Simulation summary

| Formula | Space group | Case | Theory | Result | experiment |
|---|---|---|---|---|---|
| AuNi$_2$In$_2$ | I4mm | - | optB88-vdW | theoretical E$_g$ 0.0 eV | - |
| HfRhPb | Pnma | cell parameters taken from HfRhGe | HSE06 | theoretical E$_g$ 0.0 eV | - |
| InAs (indium arsenide) | P$\bar{6}$m2 | - | mBEEF | average DOS within approximately ±0.2 eV of the Fermi level 0.491 states/eV per atom | - |
| CaFeOSe | P2$_1$ | - | PBEsol | theoretical E$_g$ 0.3 eV | CaFeOSe (orthorhombic layered, corner-shared FeSe2O2 tetrahedra, Pnma): band gap = 1.83 eV (single crystal, 300 K, single-crystal optical absorption) |
| SrMg$_2$P$_2$ | I4/mmm | cell parameters taken from BaMg$_2$P$_2$ | HSE06 | theoretical lowest direct bandgap 2.022 eV; hole effective mass (harmonic mean over directions) 0.498 m_e | - |
| Ag$_2$BiPO$_6$ | C2/m | - | PET-MAD-S 1.6 (machine-learned potential) | average volume per atom 14 Å³/atom | - |
| LuSeO$_3$F | P$\bar{1}$ | -1% equibiaxial strain in (001) | PBEsol | hole effective mass (harmonic mean over directions) 1.940 m_e | - |
| Y$_2$SnC | P6$_3$/mmc | under uniaxial strain of -3.6% in the [11$\bar{2}$0] direction | TM | average DOS within approximately ±0.2 eV of the Fermi level 0.377 states/eV per atom | - |
| Co3PdNi4 | C2/m | at 5 GPa | PBEsol | cell parameter a 7.885 angstrom; b lattice parameter 3.475 angstrom; c-axis lattice parameter 6.976 angstrom; theoretical density 10.02 g/cm3; average nearest-neighbor distance ⟨d$_{NN}$⟩ 2.416 angstrom; shortest Co–neighbor distance in the first coordination shell 2.394 angstrom | - |
| A15 Cr3Rh | Pm-3n | -0.5% biaxial strain in the (001) plane | r²SCAN-L | average volume per atom 12 Å³/atom | - |
| CuRuSi$_2$ | P4/mmm | - | PBEsol | average DOS within approximately ±0.4 eV of the Fermi level 0.374 states/eV per atom | - |
| Cd$_2$Be$_3$O$_5$ | I$\bar{4}$m2 | - | PBEsol | ΔH$_f$ -1.9 eV per atom | - |